DFT results

Measurements on Ir (Fm-3m) find a volume of 14.15 Å³/atom (diffraction). rSCAN gives iridium a volume of 14.3 A^3/atom.